Computed values

Compound; Symmetry; System; Functional; Remark; Result; experimental value
FeS₂I; C2/m, No. 12; -; GAM; -; "DOS within ~0.4 eV of EF 0.889 states/eV per atom; largest local spin magnetic moment μ_spin 1.200 μ_B"; -
titanium diselenide (TiSe₂); P6₃/mmc, No. 194; -; GFN1-xTB (tight binding); doubtful: it relaxed to a cell whose proportions differ from the given one's by over 8%; volume per atom 19 Å³ per atom; TiSe2 (P-3m1): volume = 21.60 Å³/atom (diffraction)
nickel germanide (NiGe); C2/m, No. 12; +1% isotropic strain within the (001) plane; DFT-r2SCAN; -; "cell parameter a 11.80 Å; b-axis lattice constant 3.821 Å; lattice parameter c 4.863 Å; crystallographic density Dx 8.125 g/cm^3; ⟨dNN⟩ 2.409 Å; shortest Ge nearest-neighbour distance 2.388 Å"; -
Mg₃MnO₄; Pmmm, No. 47; -; DFT-HSE06; -; largest local spin magnetic moment μ_spin 4.354 μ_B; -
MgHgSi2As4; Ama2; -; DFT-HSE06; doubtful: it includes the strain energy of another functional's geometry; E − E(I-4 ordering) 96.78 meV per atom; -
Fe₁₄CoGa; Cmmm, No. 65; -; DFT-r2SCAN; -; total magnetic moment per atom 2.3 μB/atom; -
ordered Nb₀.₅Ta₀.₅C; P3m1, No. 156; -; WC; doubtful: it includes the strain energy of another functional's geometry; ΔHf 0.0 eV per atom; -
ordered Hf₀.₅Zr₀.₅Si; P4/mmm, No. 123; +1% axial strain in the [100] direction; DFT-r2SCAN; without LO-TO splitting; maximum zone-center phonon frequency (no LO-TO splitting) 357 cm⁻¹; -
TlInAl₂Po₄; P4/nbm, No. 125; -; AM05; doubtful: it includes the strain energy of another functional's geometry; ΔHf -0.2 eV per atom; -
MgY₂O₄; Cmce, No. 64; -; DFT-PBEsol; -; electron band mass 1.11 m0; -
Ba2BiSbO6; R-3; +0.5% biaxial strain in the (0001) plane; DFT-r2SCAN; -; "threshold energy for strong absorption (10 per micrometer) 3.269 eV; reflectivity at 589 nm 16.11 %; index of refraction n for 589 nm light 2.341; k at 589 nm 0.000; index of refraction n for 193 nm light 2.159; k at 193 nm 0.851"; -
NaPbCoH6; Cm; -; DFT-PBEsol; -; volume per atom 10 Å³ per atom; -
LiLaNiSi; F-43m; -; DFT-r2SCAN; -; computed bandgap energy 0.5 eV; -
zavaritskite (BiOF); P4/nmm; -; DFT-r2SCAN; -; lowest ω_opt(Γ) (< 0 if imaginary) 61.57 cm⁻¹; -
Sr₂HfMoO₆; Fm-3m, No. 225; -; DFT-PBEsol; -; "νH 0.292; polycrystalline longitudinal sound velocity 6.652 km s⁻¹; S-wave velocity of the polycrystalline material 3.606 km s⁻¹; elastic Debye temperature θD 509.1 K"; -
U₂IrC₂; I4/mmm, No. 139; -; DFT-r2SCAN; doubtful; volume per atom 15 Å³ per atom; volume = 15.12 Å³/atom (diffraction)
Ta₄Sb₂AsP; P-3m1, No. 164; fixed Hf₄Sb₂AsP cell; DFT-r2SCAN; -; "DOS within ~0.2 eV of EF 0.596 states/eV per atom; arithmetic mean of the Voigt and Reuss shear moduli 34.01 GPa; isotropic Young's modulus in the Voigt–Reuss–Hill (VRH) scheme 91.10 GPa; elastic stiffness c11 125.7 GPa; elastic stiffness c12 71.04 GPa; elastic stiffness c13 81.08 GPa"; -
Cd₃SnTe₃S; Cm, No. 8; -; DFT-PBEsol; -; volume per atom 29 Å³ per atom; -
In₂BiTe; P4/mmm, No. 123; -; r2SCAN+SOC; -; volume per atom 31 Å³ per atom; -
BaSr₂Ti₃O₉; P-3m1, No. 164; +2.4% isotropic strain within the (0001) plane; DFT-PBEsol; -; volume per atom 12 Å³ per atom; -
Y₃C₂; R-3m, No. 166; 1 GPa; DFT-r2SCAN; -; volumetric change -1.794 %; -
Tl₈Al; I4/mmm, No. 139; -; rev-vdW-DF2; -; computed bandgap energy 0.0 eV; -
C14H14B2N2O12Pt; P-1; at 3 GPa; rev-vdW-DF2; -; computed Eg (direct) 1.265 eV; -
Co2Cu7; P-31m; -; DFT-PBEsol; -; lowest ω_opt(Γ) (< 0 if imaginary) 105.6 cm⁻¹; -